DFT results

- Ge9Si5 [Cm], neutral Si-on-Ge antisite (site 8 of 9), 42-atom cell: DD-RSH-CAM theoretical largest gap near EF 0.921 eV, theoretical HOMO-LUMO gap 0.921 eV
- stannite CdCu₂Se₄Sn, Rh-for-Sn substitution (Rh_Sn), substitution level 1/4: HSE06 hybrid DFT theoretical largest gap near EF 0.578 eV, theoretical HOMO-LUMO gap 0.000 eV; vs expt.: undoped CdCu2Se4Sn (I-42m): band gap 0.96 eV
- monoclinic HfO₈Sn₃ [P2], neutral Cu interstitial defect (Cuᵢ), supercell of 24 atoms: HSE06 hybrid DFT (remark: doubtful) theoretical largest gap near EF 1.562 eV
- Ga2SeTe2 [Cc], As substituting for Se, 1 in 6: DD-r²SCANH theoretical largest gap near EF 1.345 eV, theoretical HOMO-LUMO gap 1.345 eV, M_tot per cell 1 Bohr magnetons, maximum local spin moment 0.433 Bohr magnetons; vs expt.: undoped Ga2SeTe2 (defect zincblende, vacancies without long-range order, F-43m): band gap 1.27 eV (optical transmission and reflectance)